Computed values

formula	space group	system	method	calculated band-gap energy [eV]	measured
RbReCl₆	R3̄	ε_biax = +0.5% in the (101̄0) plane	r²SCAN	0.00	-
Cs₂H₄AsP	Imm2	-	HSE	2.47	-
Rb₂I₂BrCl	Cm	+1.12% shear deformation between [001] and [010]	B1WC	3.00	-
Mg2HfZrN4	P2/m	+3.6% biaxial strain in the (010) plane, other dimensions held	GGA-PBEsol	1.05	-
zinc-blende aluminum phosphide	F4̄3m	uniaxial strain ∥ [111]: +2.4%	LC-ωPBE	6.67	unstrained AlP (F-43m): band gap 2.5 eV (300 K)
Au2Ga2Te3Se	C2	-	HSE	0.25	-
ZrSiO4	I41/amd	-	HSEsol	6.54	band gap 7.1 eV (estimate from synchrotron-excited luminescence spectra)
Na2TlPS4	I-42m	-	HSE	3.72	-
Mg₂STe	P3m1	-	sX-LDA	1.98	-
Ti₃RuPd₄	P4/mmm	-	r²SCAN	0.00	-
Cs3Rb2CuSb2	R-3m	+4.5% shear strain between [0001] and [11-20]	r²SCAN	1.42	-
Mg₄Cd₂TeSe₅	P1	uniaxial strain ∥ [001]: +1%	TPSSh	2.54	-
SnTe2	R-3m	on the lattice of ZrTe2	r²SCAN+D3(BJ)	0.00	-
MgZn3O4	Amm2	-	B3PW91	3.31	Mg0.25Zn0.75O (alloy, wurtzite, P63mc): band gap 3.8 eV (film, 300 K, optical absorption)
In₄GaPAs₄	Imm2	uniaxial strain ∥ [010]: -0.8%	HSE	0.63	-
D022-Mn3Ga	I4/mmm	-	LAK	0.00	band gap 0 eV (tetragonal DO22, a metal, no gap)